DFT results

PET-MAD-S 1.6+D3(BJ) (machine-learned potential) run on trigonal SnSiC2 (P3m1) finished: lowest q = 0 optical phonon frequency ν_opt (minus sign if imaginary) = 69.69 1/cm
RPBE run on O2-type lithium cobalt oxide finished: theoretical min. direct gap = 1.213 eV
PBEsol run on rhombohedral InGaZnO4 (IGZO) (R3m) (remark: doubtful) finished: direction-averaged hole mass m_h (harmonic mean) = 1.000 m₀
r²SCAN run on orthorhombic Ga3PSb2 (Imm2), -1.2% biaxial strain parallel to (010) finished: length of lattice vector a = 4.127 Å, b-axis length = 12.60 Å, c-axis length = 5.822 Å, mass per unit volume = 5.307 g/cm³, avg. NN distance r_NN = 2.450 Å, minimum distance from Ga to its nearest neighbors = 2.358 Å
r2SCAN+rVV10 run on monoclinic Hg2CrO4 (C2/c), same cell size and shape as Hg2MoO4 finished: avg. NN distance r_NN = 1.863 Å, mean distance d_avg of the 4 nearest atoms from the Cr site = 1.672 Å
rev-vdW-DF2 run on orthorhombic Ga2B2N3P (Pmm2) finished: V/N = 12.1 Å^3/atom
SCAN run on tetragonal YSbO4 (I4_1/amd) finished: theoretical E_gap = 2.99 eV
PBEsol run on monoclinic KO3Cl (P2_1/m) (remark: doubtful) finished: direction-averaged hole mass m_h (harmonic mean) = 6.135 m₀
PBEsol run on tetragonal Fe3Pt (P4/mmm), same cell size and shape as Fe3Co finished: magnetic moment per atom = 2.00 μB per atom [experiment: unstrained Fe0.75Pt0.25 (Pm-3m): saturation moment per atom = 2.15 μB]
LDA run on Mg14SnSb (Amm2), -0.8% biaxial strain in the (001) plane finished: electronic DOS in a window of about ±0.4 eV centered on the Fermi energy = 0.412 states/eV per atom
r²SCAN run on hexagonal Ru4GeSi (P-6m2) finished: electronic DOS in a window of about ±0.2 eV centered on the Fermi energy = 0.887 states/eV per atom, spin polarization near E_F = -48.70 %, maximum local spin moment = 1.070 μ_B
PBEsol run on orthorhombic FeCoPdNi (Pmmm) finished: length of lattice vector a = 3.561 Å, b-axis length = 3.581 Å, c-axis length = 3.693 Å, mass per unit volume = 9.868 g/cm³, avg. NN distance r_NN = 2.525 Å
PET-OMat-S (machine-learned potential) run on monoclinic Cd6SSe2Te3 (C2/m) finished: formation energy = -0.36 eV/atom
revPBE run on alpha-chromia finished: maximum local spin moment = 2.563 μ_B [experiment: ordered moment = 2.76 μB (corundum, for Cr)]
PBE+D3(BJ) run on WHfS3Te (P3m1), at 1.5 GPa finished: electronic DOS in a window of about ±0.2 eV centered on the Fermi energy = 0.387 states/eV per atom
SevenNet-l3i5+D3(BJ) (machine-learned potential) run on tetragonal Ge5HfN8 (I-4) finished: lowest q = 0 optical phonon frequency ν_opt (minus sign if imaginary) = 41.40 1/cm